DFT results

DFT (r2SCAN) run on trisodium thioantimonite in R3m, #160 finished: calculated Eg^dir = 3.33 eV
DFT (r2SCAN) run on cubic LaTiO3 in Pm-3m finished: volume = 12.2 Å^3/atom; vs measured: volume = 12.05 Å³/atom (diffraction)
DFT (r2SCAN) run on Cs2AgPbCl5 in Ima2 finished: magnetic moment per atom = 0.00 Bohr magnetons per atom
DFT (r2SCAN) run on Zr2SnH in I4/mcm, #140 finished: resistivity ρ at 300 K = 43.0 μΩ·cm